Computed values

## CuAu-ordered In0.5Ga0.5Sb (P-4m2)
HSE06 results
calculated band gap: 0.0 eV
observed: In0.5Ga0.5Sb (alloy, F-43m): band gap = 0.34 eV

## 3R-MoS2 (R3m)
GW (G0W0 from PBE) results
calculated band gap: 1.2 eV

## Pt2BC2 (I4/mmm)
PBEsol results
calculated band gap: 0.0 eV

## MoSSe (P-6m2), +1.2% isotropic strain within the (0001) plane
PBEsol results
calculated band gap: 0.4 eV
observed: MoSSe (P3m1): optical gap = 1.68 eV (film, 1 layer, photoluminescence)